Computed values

compound, space group, case, method, remark, result, measured
BaLaAgS3, P21/m, "(010) surface, 6.4 Å film", BLYP, -, calculated band gap 1.5 eV, -
Ni2Ti3Zr2, No. 12, -, r2SCAN meta-GGA, -, shortest distance between two atoms 2.340 Å, -
Ti5Ge, No. 12, "Sc_Ti (site 1 of 3), 1 in every 30 substituted", r2SCAN+SOC, doubtful: it includes the strain energy of another functional's geometry, substitution energy 0.2 eV, -
WTa2Te4S2, No. 8, -, rev-vdW-DF2, -, formation energy -0.5 eV/atom, -
K2Ag2GeS4, Fddd, "Rb substituting for K, 1 in 8", r2SCAN+SOC, -, calculated widest gap near the Fermi level 2.144 eV; calculated gap between filled and empty levels 2.144 eV, -
Pt2Mo2TiTa3, No. 107, -, EAM (force field), doubtful: the cell and its end members may not have kept one structure, energy of mixing from Ti2MoPt and Ta2MoPt in the P4/mmm structure 8.538 meV/atom, -
wolframite-type WMgO4, -, "Ir_W, 1 in every 8 substituted", DFT (PBEsol), -, calculated gap between filled and empty levels 0.564 eV, -
VZrSe4, No. 4, "Zr_V[0], 24-site supercell", PBEsol+DMFT, -, largest lasting moment of a d shell in the paramagnet 1.398 μB; largest instantaneous moment of a d shell 2.128 μB, -
Au8Cu, I4/mmm, "(001) surface, 3.9 Å film", r2SCAN meta-GGA, -, surface energy 1.2 J/m2, -
Cu3AsS4, Pmn21, -, DFT (PBEsol), -, lattice constant a 7.327 Å; lattice constant b 6.356 Å; lattice constant c 6.081 Å, "a = 7.413, b = 6.44, c = 6.158 Å (diffraction, on the paper's own axes)"
Heusler Co2MnSi, No. 225, "Pd_Co, 1 in every 16 substituted", DFT-LDA, doubtful: it includes the strain energy of another functional's geometry, substitution energy 1.0 eV, -
Cu2SnS3, Fdd2, "(010) surface, 11.4 Å film", r2SCAN meta-GGA, -, mean distance to the nearest neighbour 2.291 Å; distance between the film's outermost nuclei 9.918 Å; shortest distance between two atoms 2.207 Å, -